DFT results

- orthorhombic FeCo₂NiB₂ in Fmm2, -1% (100) biaxial strain: WC net moment 0.68 μB/atom
- TiPO₃, freestanding sheet: DFT (LDA) (remark: doubtful) net moment 0.15 μB/atom
- tetragonal FePtNi₆ in P4/mmm: DFT-PBEsol net moment 0.84 μB/atom
- cubic ErNi₄Ag in F4̄3m, (001) biaxial strain, ε_∥ = -1.5%, ε_⊥ = 0: DFT-PBEsol (remark: doubtful) net moment 0.58 μB/atom
- orthorhombic vanadium monoselenide (VSe) in Cmcm, +1.5% [010]/[001] shear strain: RPBE net moment 0.00 μB/atom
- L10 NiFe in P4/mmm, -1.5% (001) biaxial strain: AM05 net moment 1.58 μB/atom; vs experimental value: unstrained Fe0.5Ni0.5 (alloy, Fm-3m): saturation moment per atom 1.69 μB (experimental value quoted from Swartzendruber et al.)
- rhombohedral CrRuPt₂Cd₂ in R3m: DFT (r2SCAN) net moment 1.00 μB/atom
- tetragonal Fe₆PtGe in P4/mmm, under uniaxial strain of -2.4% in the [001] direction: WC net moment 1.79 μB/atom